monoclinic caustic soda, (010) facet, 11.8-Å-thick slab by HSE06@PBE => calculated band gap 4.27 eV
ordered InSe0.5S0.5 (P-3m1, #164), freestanding sheet, thickness of 3 layers by HSE06@PBE => calculated band gap 1.61 eV
Al2InN3 (Cmc2_1, #36) by HSE => calculated band gap 3.01 eV
boron nitride (BN) (P-6m2, #187) by HSE => calculated band gap 5.63 eV [measured: optical gap = 6.04 eV (deep-UV cryogenic micro-photoluminescence of the exciton)]
β-zinc pyrovanadate (C2/m, #12), (110) facet, 15.1-Å-thick slab by HSE => calculated band gap 3.66 eV
ErP (Fm-3m) by GGA-PBEsol (remark: not the ground state) => calculated band gap 0.00 eV
TiMg2SiO6 (R3, #146) by PBE0 => calculated band gap 5.80 eV
NbWSi4, (010) film, about 12 Å thick ({001} on the underlying tetragonal axes) by GGA-PBE => calculated band gap 0.00 eV
cubic aluminium arsenide, (110) facet, 10.1-Å-thick slab by HSE06+D3(BJ) => calculated band gap 1.46 eV [measured: bulk AlAs (zinc blende, F-43m): band gap = 2.2 eV (300 K)]
scheelite zirconium orthogermanate by HSE06@PBE => calculated band gap 5.98 eV
AlIn2As3 (I-4m2, #119), (100) facet, 4.2-Å-thick slab by r²SCAN => calculated band gap 1.88 eV
3R-moly disulfide (R3m, #160), freestanding sheet, thickness of 4 layers by rVV10 => calculated band gap 0.84 eV
Au4N3Cl3 (C2) by GGA-PBE (remark: doubtful: the gap is so narrow that the bands may be crossed or inverted) => calculated band gap 0.03 eV
fluorite-type platinum dialuminide, (110) facet, 12.6-Å-thick slab by GGA-PBEsol => calculated band gap 0.00 eV [measured: bulk PtAl2 (Fm-3m): band gap = 0 eV (a metal, no gap)]
ordered Ga0.8Al0.2As (Imm2, #44), (100) facet, 6.0-Å-thick slab by HSE06@PBE => calculated band gap 0.88 eV [measured: Ga0.8Al0.2As (alloy, F-43m): band gap = 1.76 eV (film, low temperature, -400 mV bias, photocurrent onset)]
Ti4N4Cl3Br (Fmm2, #42) by DFT-LDA => calculated band gap 0.49 eV
SnPtCdLi (F-43m, #216), (110) facet, 4.6-Å-thick slab by GGA-PBEsol => calculated band gap 0.00 eV
InGa5P5As (P1, #1) by HSE06@PBE => calculated band gap 1.17 eV
NiPdGeSi (P2_1/m, #11), (001) facet, 18.0-Å-thick slab by r2SCAN+rVV10 => calculated band gap 0.00 eV
AlGaO3 (R-3, #148), (0001) facet, 17.7-Å-thick slab by GGA-PBEsol => calculated band gap 3.78 eV [measured: AlGaO3 (alloy, R-3c): band gap = 6.45 eV (film, XPS energy-loss onset)]
AgCrTe2 (P-3m1), (11-20) surface, 4.2 Å film by AM05 => calculated band gap 0.00 eV
hexagonal zinc telluride (P6_3mc, #186), (10-10) facet, 11.1-Å-thick slab by HSE06@PBE => calculated band gap 2.56 eV [measured: ZnTe (P63mc): band gap = 2.3 eV (nanostructure, micro-photoluminescence of single nanowires at room temperature)]
ordered Cd0.5Zn0.5Te (P3m1, #156), (11-20) facet, 6.7-Å-thick slab by HSE => calculated band gap 2.69 eV
Sn2GeTe5Se, freestanding sheet by GGA-PBEsol => calculated band gap 0.00 eV
Ga5InP3Sb2As (Pm, #6) by HSE06@PBE => calculated band gap 0.98 eV
ordered InAs0.5Sb0.5 (Pmn2_1, #31), (100) facet, 6.8-Å-thick slab by HSEsol => calculated band gap 0.88 eV [measured: InAs0.5Sb0.5 (alloy, zinc blende, F-43m): band gap = 0.11 eV (film, 5 K, magneto-infrared transmission)]
Ga4AlP5 (Imm2), (100) surface, 7.8 Å film by revPBE (remark: doubtful: the k-points may have missed a band edge, or a crossing of bands) => calculated band gap 1.43 eV
α-NiS (P63/mmc), (10-10) surface, 6.0 Å film by DFT-LDA => calculated band gap 0.00 eV [measured: bulk NiS (hexagonal NiAs-type, low-temperature phase, P63/mmc): band gap = 0.15 eV (single crystal, optical reflectivity)]
NaLiTaNbO6 (R3) by HSE06@PBE => calculated band gap 5.12 eV
VRuO4 (Cmmm, #65), (100) facet, 6.5-Å-thick slab by GGA-PBE => calculated band gap 0.00 eV
MoWS2Se2 (Cm, #8), freestanding sheet, layer number N = 1 by HSE06@PBE => calculated band gap 2.27 eV [measured: MoWS2Se2 (alloy, P63/mmc): optical gap = 1.74 eV (nanostructure, UV-Vis absorbance)]
SnHgS2 (R3m), sheet, 1 layer by HSEsol => calculated band gap 0.20 eV